DFT results

* MnBr<sub>2</sub> (P4/nbm): GGA-PBEsol (remark: doubtful: differences from other cells or methods may come from unequal k-meshes, smearings or other settings) largest atomic spin magnetic moment 4.537 μ_B [experiment: MnBr2 (CdI2 type, P-3m1): ordered moment = 5 μB (for Mn)]
* MnV<sub>5</sub>B<sub>8</sub> (C2), biaxially strained by -1% in the (100) plane: TASK (remark: doubtful) largest atomic spin magnetic moment 2.710 μ_B
* wolframite NiWO<sub>4</sub>, ↑↑ spin arrangement: r²SCAN largest atomic spin magnetic moment 1.645 μ_B [experiment: NiWO4 (P2/c): ordered moment = 2.25 μB (for Ni, by neutron diffraction, on a single crystal)]
* MnAuSe<sub>4</sub> (P2/m), spiral magnetic structure, 120° turn angle: HSE largest atomic spin magnetic moment 3.717 μ_B
* Zr<sub>4</sub>Ir<sub>4</sub>FeCoNi<sub>2</sub>Al<sub>4</sub> (I-42m), ε<sub>biax</sub> = +4.5% in the (001) plane, all other strains zero: GGA-PBEsol (remark: doubtful) largest atomic spin magnetic moment 1.060 μ_B
* wolframite-type NiMoO4 (P2/c), +1.6% uniaxial strain along [010]: GGA-PBEsol largest atomic spin magnetic moment 1.463 μ_B, energy relative to the unstrained structure 1.303 meV per atom, longitudinal stress in uniaxial tension (+) or compression (−) 2.697 GPa [experiment: unstrained NiMoO4 (C2/m): ordered moment = 1.62 μB (for Ni, 1.5 K, neutron powder diffraction)]
* SrCuO2 (Cmcm): HISS largest atomic spin magnetic moment 0.767 μ_B
* FeI3 (R-3): HSE largest atomic spin magnetic moment 3.985 μ_B